{"formula": "Pd3Pt6Sc2Y", "sg": "#12", "xc": "r²SCAN", "D(E) averaged from about 0.4 eV below to about 0.4 eV above E_F [states/eV per atom]": 0.660, "largest normal-mode wavenumber at the simulation cell's Brillouin-zone center [cm^-1]": 225.4, "energy of mixing ΔE_mix (reference states: YPt2Pd and ScPt2Pd, both in space group P4/mmm) [meV/atom]": 10.15}
{"formula": "AgNi6Sb", "sg": "#187", "case": "lattice parameters set to Ni6InSb values", "xc": "PBEsol", "total magnetic moment per atom [Bohr magnetons per atom]": 0.1}
{"formula": "ZrCe2CaO6", "sg": "#148", "xc": "HSE06", "maximum local spin moment [μ_B]": 0.973}
{"formula": "CsCl-type CoSi", "sg": "Pm-3m", "case": "+6.75% shear strain between [001] and [110]", "xc": "PBEsol", "total magnetic moment per atom [Bohr magnetons per atom]": 0.2}
{"formula": "InTeS", "sg": "#63", "case": "at 4.5 GPa", "xc": "PBEsol", "lowest optical phonon frequency at Γ (imaginary shown as negative) [cm^-1]": -42.48}
{"formula": "Ga6Se5S", "sg": "#156", "case": "+1.6% uniaxial strain parallel to [1-100]", "xc": "PET-OMAD-S+D3(BJ) (machine-learned potential)", "remark": "without LO-TO splitting", "highest optical phonon frequency at Γ [cm^-1]": 324}
{"formula": "NbSi4C5", "sg": "P3m1", "xc": "OFR2", "D(E) averaged from about 0.2 eV below to about 0.2 eV above E_F [states/eV per atom]": 0.332}
{"formula": "D022 Ni3V", "measured": "volume = 11.31 Å³/atom (diffraction)", "xc": "PBEsol", "volume per atom [Å3/atom]": 11}
{"formula": "SnFBr", "sg": "#12", "case": "at 8 GPa", "xc": "rVV10", "remark": "doubtful", "average nearest-neighbor distance [angstrom]": 2.668, "distance from tin to the closest atom in its first coordination shell [angstrom]": 2.470, "maximum first-shell bond length around tin [angstrom]": 2.470}
{"formula": "NiV", "sg": "#11", "xc": "SevenNet-l3i5 (machine-learned potential)", "incompressibility [GPa]": 204}
{"formula": "ScCuS2", "sg": "#122", "measured": "ScCuS2 (P3m1): volume = 18.40 Å³/atom (diffraction)", "xc": "SevenNet-0 (machine-learned potential)", "volume per atom [Å3/atom]": 21}
{"formula": "BiLaO2Cl2", "sg": "#99", "xc": "SCAN", "volume per atom [Å3/atom]": 19}
{"formula": "LiNaTeO4", "sg": "#82", "case": "+1.6% uniaxial strain parallel to [110]", "xc": "HSE06", "lowest optical phonon frequency at Γ (imaginary shown as negative) [cm^-1]": 142.5}
{"formula": "monoclinic zirconium oxide", "sg": "#14", "case": "at 15 GPa", "measured": "ZrO2 (P21/c) at ambient pressure: band gap = 5.5 eV", "xc": "HSE06", "calculated band-gap energy [eV]": 5.9}
{"formula": "CaNiC", "sg": "P42/mmc", "case": "on the lattice of CaNiN", "xc": "HSE12s", "D(E) averaged from about 0.2 eV below to about 0.2 eV above E_F [states/eV per atom]": 0.283, "spin polarisation near the Fermi level [%]": 1.87, "maximum local spin moment [μ_B]": 0.169}
{"formula": "PtSrP2", "sg": "#10", "xc": "PET-OMAD-S (machine-learned potential)", "lowest optical phonon frequency at Γ (imaginary shown as negative) [cm^-1]": 90.35}
{"formula": "ScLiS2", "sg": "#164", "xc": "HSE06", "remark": "doubtful: it includes the strain energy of another functional's geometry", "E_f [eV/atom]": -1.9}
{"formula": "Zn2Mg2Ba", "sg": "#139", "xc": "HSE06", "calculated band-gap energy [eV]": 0.0}
{"formula": "ordered MgSe0.4Te0.6", "sg": "#119", "xc": "r²SCAN", "ρ [g/cc]": 3.596, "average nearest-neighbor distance [angstrom]": 2.693, "unit-cell parameter a [angstrom]": 4.444, "c [angstrom]": 30.98, "mean bond length between the Se site and its 4 nearest neighbours [angstrom]": 2.609}
{"formula": "CoLuBN", "sg": "#129", "case": "lattice parameters set to YCoBN values", "xc": "PBEsol", "resistivity ρ at 300 K [μΩ cm]": 14}
{"formula": "Al3BP3As", "sg": "#25", "case": "under biaxial strain of -0.5% in the (001) plane", "xc": "GFN1-xTB (tight binding)", "volume per atom [Å3/atom]": 19}
{"formula": "zinc-blende GaN", "sg": "F-43m", "measured": "refractive index = 2.5 (zincblende, at 413 nm)", "xc": "HSE06+BSE", "RI at 589 nm (incl. excitons)": 2.548}
{"formula": "A15 AuTa3", "sg": "#223", "case": "+1% biaxial (001) strain at constant perpendicular cell length", "xc": "HSE06", "D(E) averaged from about 0.2 eV below to about 0.2 eV above E_F [states/eV per atom]": 1.071, "strain energy [meV/atom]": 5.559, "mean biaxial stress (tension positive) [GPa]": 5.043}
{"formula": "ordered Ba0.5Sr0.5CuGa", "sg": "#164", "case": "lattice parameters set to BaSrPd2Ga2 values", "xc": "r2SCAN+SOC", "D(E) averaged from about 0.2 eV below to about 0.2 eV above E_F [states/eV per atom]": 0.919}
{"formula": "ordered FeSn0.5Si0.5", "sg": "#71", "xc": "LDA", "volume per atom [Å3/atom]": 12}
{"formula": "Bi3Ba2", "sg": "#71", "case": "under biaxial strain of -2% in the (001) plane", "measured": "Bi3Ba2 (Immm): a = 4.819, b = 7.989, c = 9.982 Å (293 K, diffraction, on the paper's own axes)", "xc": "r²SCAN", "unit-cell parameter a [angstrom]": 4.713, "b-axis lattice constant [angstrom]": 7.822, "c [angstrom]": 10.35, "ρ [g/cc]": 7.849, "average nearest-neighbor distance [angstrom]": 3.405, "distance from barium to the closest atom in its first coordination shell [angstrom]": 3.673}
{"formula": "BaCdOSe", "sg": "P63mc", "xc": "DD-RSH-CAM", "calculated band-gap energy [eV]": 3.2}
{"formula": "InAl4P3As2", "sg": "R3m", "case": "at 1.5 GPa", "xc": "r²SCAN", "volume per atom [Å3/atom]": 22}
{"formula": "TlNaS3", "sg": "#8", "xc": "r²SCAN", "volume per atom [Å3/atom]": 26}
{"formula": "Al2CdSeTe3", "sg": "#1", "case": "+1.5% uniaxial strain parallel to [010]", "xc": "r²SCAN", "lowest optical phonon frequency at Γ (imaginary shown as negative) [cm^-1]": 53.26, "⟨ε_∞⟩": 6.665, "zero-frequency electronic refractive index (directional average)": 2.582}
{"formula": "In4Sb3Bi", "sg": "#215", "case": "under biaxial strain of +1.5% in the (001) plane", "xc": "PBEsol", "lowest optical phonon frequency at Γ (imaginary shown as negative) [cm^-1]": 29.28}
{"formula": "Ra4As3PH4", "sg": "#160", "xc": "r²SCAN", "ρ [g/cc]": 5.662, "average nearest-neighbor distance [angstrom]": 2.008, "unit-cell parameter a [angstrom]": 10.33, "c [angstrom]": 11.09, "mean shortest distance from As to any other atom [angstrom]": 1.541, "mean shortest distance from P to any other atom [angstrom]": 1.442}